Formula & Symmetry & Case & Theory & Remark & Result & observed \\
\hline
In2GeS4 & I-4m2, no. 119 & - & r2SCAN & - & near-Fermi-level density of states (DOS, window half-width ≈ 0.2 eV) 0.122 states/eV per atom & - \\
CaSiS3 & Pm-3m & - & RPA@r²SCAN & - & formation energy per atom -0.94 eV/atom & - \\
CuCo3Al2 & P4/mmm & - & PBEsol & - & calculated band gap 0.00 eV & - \\
H4CoNBr3 & P6_3, no. 173 & - & HSE06 & - & calculated band gap 2.75 eV & - \\
copper(III) fluoride (CuF3) & C2/m, no. 12 & +1.5% shear deformation between [010] and [001] & r²SCAN+D3(BJ) & - & calculated band gap 1.54 eV & - \\
Nb5Mn intermetallic & P4/mmm, no. 123 & - & PET-OMat-S (machine-learned potential) & - & mean atomic volume 17.1 A^3/atom & - \\
krypton (Kr) & Fm-3m, no. 225 & pressure: 2 GPa & HSE06+BSE & - & absorption index k at 193 nm 0.000 & - \\
Co2Pd2Ni3 & Imm2 & - & EAM (force field) & - & mean atomic volume 12.3 A^3/atom & - \\
ordered SrZr0.5Ti0.5O3 & P4/mmm, no. 123 & lattice fixed to that of Ca2ZrTiO6 & DD-r²SCANH & - & calculated band gap 3.94 eV & - \\
La2W2C3 (lanthanum tungsten carbide) & C2/m, no. 12 & - & PET-OMat-S (machine-learned potential) & - & bulk modulus B0 138 GPa & - \\
SnPb5S3Te3 & Cm, no. 8 & - & PBEsol & - & average first-shell bond length around the Pb site 3.057 angstrom & - \\
Na2CO3 & P63/mmc & - & BEEF-vdW & - & mean atomic volume 12.7 A^3/atom & Na2CO3 (C2/m): volume 11.52 Å³/atom (diffraction) \\
Ag2TiN2 (silver titanium nitride) & P-3m1, no. 164 & - & mTASK & - & near-Fermi-level density of states (DOS, window half-width ≈ 0.2 eV) 0.208 states/eV per atom & - \\
MgLaIrGe2 (magnesium lanthanum iridium germanide) & I-4m2, no. 119 & +3.6% strain along [001], no Poisson relaxation & HSEsol & - & calculated band gap 0.00 eV & - \\
BaCaPt & P4/nmm & - & PET-MAD-S 1.6 (machine-learned potential) & without LO-TO splitting & highest phonon wavenumber at q = 0 (without LO–TO splitting) 236 cm⁻¹ & - \\
Ta6MoW4Ni & Imm2 & - & MACE-MPA-0 (machine-learned potential) & - & VRH shear modulus G 93.60 GPa; Young's modulus E in the Hill approximation 251.8 GPa; ν (Hill average) 0.345; aggregate compressional wave velocity VP 4.916 km/s; polycrystalline transverse sound velocity 2.391 km/s; ΘD (elastic) 312.9 K & - \\
PbMgS2 (lead magnesium sulfide) & P3m1, no. 156 & pressure: 2 GPa & HSE06@PBE & - & calculated Eg (direct) 2.119 eV & - \\
Cs2Li2RhO4 & Immm & +3% biaxial strain in the (001) plane & PBEsol & - & magnetic moment 0.11 μ_B/atom & - \\
Li2CdSi (lithium cadmium silicide) & F-43m, no. 216 & - & PET-OMAD-S (machine-learned potential) & - & formation energy per atom -0.24 eV/atom & - \\
CsLi3Ta4O12 & Im-3 & - & MACE-MPA-0 (machine-learned potential) & - & mean atomic volume 11.9 A^3/atom & - \\
C12H14MnN4O14 & P-1, no. 2 & - & BEEF-vdW & - & calculated band gap 0.27 eV & - \\
C15H10O2 & P-1, no. 2 & pressure: 2 GPa & PET-OMat-S+D3(BJ) (machine-learned potential) & - & frequency of the lowest Γ-point optical mode (negative values denote imaginary frequencies) 56.37 cm⁻¹ & - \\
Ti4Fe intermetallic & I4/m, no. 87 & - & PBEsol & - & mean atomic volume 14.8 A^3/atom & - \\
VTi4S6Se4 & P3m1, no. 156 & - & HSE06 & - & maximum local spin moment 1.368 μB & - \\